Calculated properties

PtRhAl2 (P4/mmm, no. 123), at 12 GPa / DFT-PBEsol / cell volume per atom: 13.0 Å3/atom
Li3Co2NiO6 (C2/m, no. 12) / PET-OMat-S (machine-learned potential) / cell volume per atom: 8.4 Å3/atom
Ge5Si9 (C2, no. 5), +0.8% biaxial strain in the (001) plane / DFT-PBE / cell volume per atom: 21.9 Å3/atom
ordered Si2.5Ge0.5N4 (Pm, no. 6), -1.2% uniaxial strain along [010] / GFN1-xTB (tight binding) / cell volume per atom: 11.5 Å3/atom
SnOHCl (Pmm2, no. 25) / DFT-PBE / cell volume per atom: 18.2 Å3/atom
Hf2CSi (Pmmn, no. 59) / DFT-r2SCAN (remark: doubtful) / cell volume per atom: 15.6 Å3/atom
YPd3Ge (P4mm, no. 99), +3% biaxial strain in the (001) plane / PET-MAD-S 1.6 (machine-learned potential) / cell volume per atom: 18.9 Å3/atom
ScNbO4 (Cmmm, no. 65) / DFT-PBE / cell volume per atom: 12.1 Å3/atom
Tl2InBr3 (Cmmm, no. 65) / DFT-PBEsol / cell volume per atom: 29.7 Å3/atom
double perovskite Ba2NiMoO6 / SevenNet-0 (machine-learned potential) (remark: not the ground state) / cell volume per atom: 13.7 Å3/atom [measured: volume = 13.03 Å³/atom (diffraction)]
Na2BaSi4 (Ima2, no. 46) / r2SCAN+D4 / cell volume per atom: 26.0 Å3/atom [measured: volume = 26.21 Å³/atom (296 K, diffraction)]
ordered W0.75Mo0.25O3 (P4mm, no. 99) / DFT-PBE / cell volume per atom: 14.4 Å3/atom
MgZnSn2O6 (R3), -1% biaxial strain in the (0001) plane / DFT-PBE / cell volume per atom: 11.7 Å3/atom
zinc blende TiC / PET-MAD-S 1.6 (machine-learned potential) / cell volume per atom: 13.1 Å3/atom [measured: TiC (Fm-3m): volume = 10.13 Å³/atom (diffraction)]
Rb2PtCl4 (P4/mmm, no. 123), +1% uniaxial strain along [110] / DFT-PBEsol / cell volume per atom: 32.2 Å3/atom
Ti5HfCN5 (Cm, no. 8), +0.5% uniaxial strain along [100] / DFT-PBE / cell volume per atom: 10.1 Å3/atom
TaMoS3Se (P3m1, no. 156), +1% biaxial strain in the (0001) plane / rev-vdW-DF2 / cell volume per atom: 19.8 Å3/atom
BaCuSeF (P4/nmm, no. 129) / DFT (LDA) / cell volume per atom: 18.9 Å3/atom
W2Mo2S3Se5 (P3m1, no. 156) / PBE+D3(BJ) / cell volume per atom: 18.8 Å3/atom
TiO2(B) (C2/m, no. 12) / GFN1-xTB (tight binding) / cell volume per atom: 10.6 Å3/atom [measured: TiO2 (P42/mnm): volume = 10.40 Å³/atom (diffraction)]
Si3CGe2 (Cm, no. 8), +2% biaxial strain in the (010) plane / GFN1-xTB (tight binding) / cell volume per atom: 19.0 Å3/atom
BiIn3O6 (R3, no. 146), +3% uniaxial strain along [11-20] / DFT-PBE / cell volume per atom: 14.3 Å3/atom
Al4PAs2Sb (Cm, no. 8) / PET-OMAD-S (machine-learned potential) / cell volume per atom: 23.6 Å3/atom
SnSSe (C2, no. 5), C2 order / DFT-PBEsol / cell volume per atom: 29.1 Å3/atom